formula & symmetry & system & experiment & method & remark & result \\
\hline
delafossite PdCoO$_2$ & - & (11$\bar{2}$0) face, 5.7 Å thick & - & LDA & - & DOS within ~0.2 eV of E$_F$ 0.769 states/eV per atom \\
Pt2GeSi & - & (100) film, about 8 Å thick ({110} on the underlying tetragonal axes) & - & LDA & - & DOS within ~0.2 eV of E$_F$ 0.293 states/eV per atom \\
GaP (gallium phosphide) & - & (110) face, 9.7 Å thick & ionisation energy 6.01 eV ((110) face) & r2SCAN & - & ionisation energy 5.61 eV \\
W$_2$MoS$_4$Se$_2$ & Cm & 2D form, 2L & - & PBE+D3(BJ) & doubtful & electron band mass 0.51 m0 \\
TaMoS$_2$Se$_2$ & P$\bar{6}$m2 & Nb$_{Ta}$ defect, 1 out of 4 & - & r²SCAN+rVV10 & doubtful: it includes the strain energy of another functional's geometry & substitutional energy -0.11 eV \\
NbP (niobium phosphide) & I4$_1$md & - & - & MACE-MPA-0+D3(BJ) (machine-learned potential) & - & V/N 15.1 Å^3/atom \\
Sn$_2$C$_3$Si$_7$ & Cm & - & - & LDA & doubtful: it includes the strain energy of another functional's geometry & formation energy per atom 0.41 eV/atom \\
ZrO2 & P42/nmc & (100) surface, 9.1 Å film & ZrO2 (tetragonal, P42/nmc): mean surface energy 0.9 J/m² (nanostructure, surface enthalpy, nanocrystalline samples, area from XRD crystallite size, oxide melt solution calorimetry) & LDA & doubtful: it includes the strain energy of another functional's geometry & surface energy 1.73 J m-2 \\